Calculated properties

Q: What does MACE-MPA-0 (machine-learned potential) give for GeY2S4 (space group I-4m2) (+0.75% uniaxial strain along [001])?
A: The volume is 24.0 Å³/atom.

Q: What does PET-OMAD-S (machine-learned potential) give for orthorhombic Ca1 I1 Sb1 Sr1 (space group Pmmm)?
A: The lowest optical phonon at the zone centre (negative if imaginary) is 43.81 cm⁻¹.

Q: What does DFT (PBE) give for rhombohedral In1 O3 Sc1 (space group R3c)?
A: The volume is 12.7 Å³/atom.

Task: estimate the PET-OMat-S (machine-learned potential) result for tetragonal Cd1 N2 Sn1 (space group P-4m2) (on the lattice of ZnSnN2).
Answer: shear modulus (Hill average) 34.43 GPa, Young's modulus (Hill average) 98.10 GPa, elastic constant C11 295.1 GPa, elastic constant C12 162.9 GPa, elastic constant C13 205.4 GPa and elastic constant C33 224.3 GPa

Q: What does SevenNet-0 (machine-learned potential) give for tetragonal Au1 Cd1 Pd6 (space group P4/mmm)?
A: The elastic constant C44 is 45.51 GPa.

Task: estimate the DFT (PBE) result for fcc Ir (space group Fm-3m) (at 10 GPa).
Answer: calculated band gap 0.00 eV
Experimentally, Ir (fcc, Fm-3m) at ambient pressure has a band gap of 0 eV (a metal, no gap).

Task: estimate the PET-OMat-S+D3(BJ) (machine-learned potential) result for trigonal Se1 Te1 (space group P3_221) (-1.6% biaxial strain in the (0001) plane).
Answer: energy relative to the unstrained cell 1.337 meV/atom and mean in-plane stress, positive in tension -0.486 GPa

Task: estimate the DFT (PBE) result for cubic Cs2 F6 Tl1 V1 (space group Fm-3m) (remark: doubtful).
Answer: calculated band gap 0.00 eV

Q: What does TPSS give for rhombohedral ordered LiTa0.5Nb0.5Se3 (space group R3) (remark: doubtful)?
A: The electron effective mass is 0.35 m_e.

Q: What does PET-OMAD-S (machine-learned potential) give for cubic I3 Pb1 Tl1 (space group Pm-3m)?
A: The volume is 47.0 Å³/atom.
In experiments on I3 Pb1 Tl1 (Cmcm), the volume is 40.81 Å³/atom (diffraction).

Q: What does PW91 give for spinel CdAl2S4 (space group Fd-3m)?
A: The volume is 19.9 Å³/atom.
Experimentally, CdAl2S4 (I-4) has a volume of 22.82 Å³/atom (diffraction).

Q: What does DFT-LDA give for monoclinic Cd1 Pb5 Te6 (space group C2/m) (-1% uniaxial strain along [100])?
A: The calculated smallest direct gap is 0.797 eV.

Task: estimate the DFT (PBE) result for trigonal Ag2 Al1 O4 Sc1 (space group P-3m1).
Answer: static dielectric constant 12.1

Q: What does DFT (PBE) give for rhombohedral ordered GaP0.5As0.25Sb0.25 (space group R3m)?
A: The lowest optical phonon at the zone centre (negative if imaginary) is 42.50 cm⁻¹.

Q: What does GFN1-xTB (tight binding) give for trigonal ordered TiS0.5Se1.5 (space group P3m1) (remark: doubtful: it relaxed to a cell whose proportions differ from the given one's by over 8%)?
A: The volume is 18.7 Å³/atom.

Task: estimate the PET-OMat-S (machine-learned potential) result for monoclinic C5 Hf6 (space group C2/m).
Answer: formation energy -0.98 eV/atom

Task: estimate the PET-OMat-S (machine-learned potential) result for monoclinic ordered Sc0.125Ga0.5Al0.375N (space group Pm) (-1% uniaxial strain along [100]).
Answer: energy relative to the unstrained cell 0.929 meV/atom and uniaxial stress, positive in tension -2.535 GPa

Task: estimate the DFT (PBEsol) result for layered perovskite Sr2MoO4 (space group I4/mmm) (+3% biaxial strain in the (001) plane, other dimensions held).
Answer: density of states within about 0.2 eV of the Fermi level 0.495 states/eV per atom and mean in-plane stress, positive in tension 9.361 GPa

Task: estimate the DFT (PBEsol) result for orthorhombic ordered Ge0.5Si0.5O2 (space group C222_1).
Answer: longest distance from Si to its first shell of neighbours 1.630 Å

Q: What does DFT-LDA give for rhombohedral Cr1 Sn1 Te3 (space group R-3)?
A: The magnetic moment is 0.60 μB/atom.

Q: What does WC give for orthorhombic Ca1 Li2 (space group Imma)?
A: The density of states within about 0.2 eV of the Fermi level is 0.668 states/eV per atom.

Task: estimate the SCAN result for Sr3FeN3 (space group P63/m) (on the lattice of Ba3FeN3) (remark: doubtful).
Answer: density of states within about 0.4 eV of the Fermi level 0.147 states/eV per atom

Task: estimate the PW91 result for hexagonal B1 Nb1 Ru1 (space group P-62m) (on the lattice of NbFeB).
Answer: density of states within about 0.2 eV of the Fermi level 0.586 states/eV per atom

Task: estimate the DFT (PBEsol) result for tetragonal Co1 Fe2 Pd1 (space group P4/mmm).
Answer: lowest optical phonon at the zone centre (negative if imaginary) 149.2 cm⁻¹

Q: What does PET-OMat-S (machine-learned potential) give for wurtzite CdTe (space group P6_3mc)?
A: The volume is 36.4 Å³/atom.
Measurements on CdTe (F-43m) find a volume of 34.01 Å³/atom (diffraction).

Task: estimate the DFT (PBE) result for a sheet of Bi4Sb2Se9.
Answer: electron effective mass 0.12 m_e

Q: What does SevenNet-0 (machine-learned potential) give for GaAlNSb (space group Pmm2) (remark: doubtful: it relaxed to a cell whose proportions differ from the given one's by over 8%)?
A: The volume is 18.9 Å³/atom.

Q: What does r2SCAN meta-GGA give for NiSi2 (space group Fm-3m)?
A: The density of states at the Fermi level is 0.268 states/eV per atom and the mean Fermi velocity is 6.729 10⁵ m/s.

Q: What does vdW-DF-cx give for rhombohedral Ca2 P1 (space group R-3m)?
A: The lowest optical phonon at the zone centre (negative if imaginary) is 155.1 cm⁻¹.

Task: estimate the r2SCAN+rVV10 result for antiperovskite CdCNi3 (space group Pm-3m).
Answer: density of states within about 0.2 eV of the Fermi level 0.809 states/eV per atom

Task: estimate the HSE06@PBE result for defect chalcopyrite HgAl2Se4 (+3% biaxial strain in the (110) plane).
Answer: calculated smallest direct gap 2.169 eV

Task: estimate the DFT (PBE) result for TiO2 (anatase) (at 12 GPa).
Answer: change in volume -6.306 %